[LDA] AsBaBiO6 (P312) (remark: without LO-TO splitting): highest Γ-point phonon frequency = 652 cm^-1
[PBEsol] SiTaZr (P4/nmm) (remark: without LO-TO splitting): highest Γ-point phonon frequency = 358 cm^-1
[PBEsol] Al3As2In2Sb3 (R3m) (remark: without LO-TO splitting): highest Γ-point phonon frequency = 347 cm^-1
[r2SCAN] Au3In (Pmmn), -1% [001] uniaxial strain (remark: without LO-TO splitting): highest Γ-point phonon frequency = 153 cm^-1
[PBEsol] chalcopyrite zinc silicon nitride, (110) in-plane biaxial strain of -1% (remark: without LO-TO splitting): highest Γ-point phonon frequency = 894 cm^-1
[PET-OMat-S (machine-learned potential)] NiSi2V2 (P4/mbm) (remark: without LO-TO splitting): highest Γ-point phonon frequency = 499 cm^-1
[MACE-MPA-0 (machine-learned potential)] V4Cr (R-3m) (remark: without LO-TO splitting): highest Γ-point phonon frequency = 293 cm^-1
[r²SCAN+D3(BJ)-ATM] LaAlO3 (lanthanum aluminium oxide) (Imma) (remark: without LO-TO splitting): highest Γ-point phonon frequency = 776 cm^-1
[HSE06] zinc-blende cadmium(II) telluride (F-43m), applied [001]–[110] shear of +1.5% (remark: without LO-TO splitting): highest Γ-point phonon frequency = 137 cm^-1 [experimental value: unstrained CdTe (F-43m): highest zone-centre phonon 141 cm⁻¹ (Raman scattering)]
[r²SCAN+D4] Mg2O8P2Sr (R-3), in the BaMg2P2O8 lattice (remark: without LO-TO splitting): highest Γ-point phonon frequency = 1167 cm^-1
[MEAM (force field)] Mn (elemental manganese) (R-3m), (0001) in-plane biaxial strain of -1% (remark: without LO-TO splitting): highest Γ-point phonon frequency = 212 cm^-1
[PET-OMAD-S (machine-learned potential)] Al6AsP5 (P-4m2) (remark: without LO-TO splitting): highest Γ-point phonon frequency = 472 cm^-1
[r2SCAN] SeSi2TeZr2 (P4mm), (110) in-plane biaxial strain of -1% (remark: without LO-TO splitting): highest Γ-point phonon frequency = 343 cm^-1
[HSE06] Cd2Mg3S6Zn (P1) (remark: without LO-TO splitting): highest Γ-point phonon frequency = 355 cm^-1
[HSE06] As2CdCuP2Sr4 (Pm) (remark: without LO-TO splitting): highest Γ-point phonon frequency = 334 cm^-1
[HSE06] Au3Se4V (P-43m) (remark: without LO-TO splitting): highest Γ-point phonon frequency = 298 cm^-1
[MACE-MPA-0 (machine-learned potential)] AsBa3H3Mg3P2 (R3) (remark: without LO-TO splitting): highest Γ-point phonon frequency = 883 cm^-1
[r2SCAN] Au2Cu9Ga (P-3m1) (remark: without LO-TO splitting): highest Γ-point phonon frequency = 227 cm^-1
[PBEsol] cubic barium silicide, (111) in-plane biaxial strain of -1% (remark: without LO-TO splitting): highest Γ-point phonon frequency = 384 cm^-1 [experimental value: BaSi2 (orthorhombic, Pnma): highest zone-centre phonon 486 cm⁻¹ (film, Raman microscopy)]
[PBEsol] CuPtSrZn (R3m), +2.4% [1-100] uniaxial strain (remark: without LO-TO splitting): highest Γ-point phonon frequency = 229 cm^-1
[LC-ωPBE] BCu2GaS4 (I-4), +4.5% [100] uniaxial strain (remark: without LO-TO splitting): highest Γ-point phonon frequency = 701 cm^-1
[PBEsol] GeNbSiTa (Pmm2) (remark: without LO-TO splitting): highest Γ-point phonon frequency = 375 cm^-1
[BEEF-vdW] SiBr2Cl (C2/m), at 1.5 GPa (remark: without LO-TO splitting): highest Γ-point phonon frequency = 577 cm^-1
[r2SCAN] Pd7Ti (I4/mmm), +2.4% equibiaxial strain in (100), other strain components zero (remark: without LO-TO splitting): highest Γ-point phonon frequency = 198 cm^-1